DFT results

| compound | symmetry | method | low-frequency dielectric constant | experiment |
|---|---|---|---|---|
| melilite-type Ba$_{2}$MgGe$_{2}$O$_{7}$ | - | r2SCAN | 8 | static permittivity = 7.76 (polycrystal, microwave dielectric measurement) |
| triclinic Cs$_{3}$MnO$_{3}$ | P$\bar{1}$ | PBEsol+U | 11 | - |
| orthorhombic KCuAlF$_{6}$ | Pnma | r2SCAN and HSE06 | 7 | - |
| Mn3V2O8 | Cmce | r2SCAN+U and HSE06 | 12 | - |
| monoclinic Ca$_{5}$MnSe$_{6}$ | C2/m | r2SCAN+rVV10 and HSE06 | 14 | - |
| tetragonal dibarium magnesium disilicate | - | r2SCAN | 8 | Ba2MgSi2O7 (phase not stated): static permittivity = 7.2 (ceramic, at microwave frequency) |
| orthorhombic Mg$_{2}$Al$_{4}$Si$_{5}$O$_{18}$ | Cccm | r2SCAN | 5 | static permittivity = 5 (cordierite, ceramic) |
| cubic Rb$_{2}$SiF$_{6}$ (rubidium silicofluoride) | Fm$\bar{3}$m | r2SCAN | 5 | - |
| HgBeS2 | Cm | r2SCAN | 14 | - |
| Sr3Ga3N5 | P-1 | r2SCAN | 17 | - |
| tetragonal AgGeBO$_{4}$ | I$\bar{4}$ | r2SCAN | 7 | - |
| monoclinic ZnInGaTe$_{2}$Se$_{2}$ | C2 | r2SCAN and r2SCAN+rVV10 | 11 | - |
| orthorhombic Ti$_{2}$Sn$_{3}$O$_{10}$ | Cmm2 | r2SCAN | 89 | - |
| RuAsTe | P21/c | r2SCAN | 26 | - |
| monoclinic GaAl$_{2}$N$_{3}$ | Cm | r2SCAN | 9 | - |
| rhombohedral BaSiO$_{3}$ (barium metasilicate) | R$\bar{3}$m | r2SCAN | 24 | BaSiO3 (P212121): static permittivity = 11.1 (polycrystal, 92.4% dense, Hakki-Coleman resonator) |
| monoclinic AuSbTe | C2/c | r2SCAN and r2SCAN+rVV10 | 41 | - |
| monoclinic SrMoSiO$_{5}$ | C2/c | r2SCAN+U and PBEsol+U | 18 | - |
| C7H5NdO7S | P-1 | r2SCAN and r2SCAN+rVV10 | 6 | - |
| cubic MgTe (magnesium telluride) | F$\bar{4}$3m | r2SCAN and r2SCAN+rVV10 | 7 | MgTe (β, wurtzite, P63mc): static permittivity = 6.1 |
| tetragonal C$_{24}$H$_{20}$BCs (caesium tetraphenylborate) | I$\bar{4}$2m | r2SCAN and r2SCAN+rVV10 | 3 | - |
| triclinic Ti$_{2}$Se$_{9}$ | P$\bar{1}$ | r2SCAN and r2SCAN+rVV10 | 16 | - |
| Ba3Sc4O9 | R-3 | r2SCAN | 26 | - |
| zinc-blende magnesium selenide | - | r2SCAN and r2SCAN+rVV10 | 7 | - |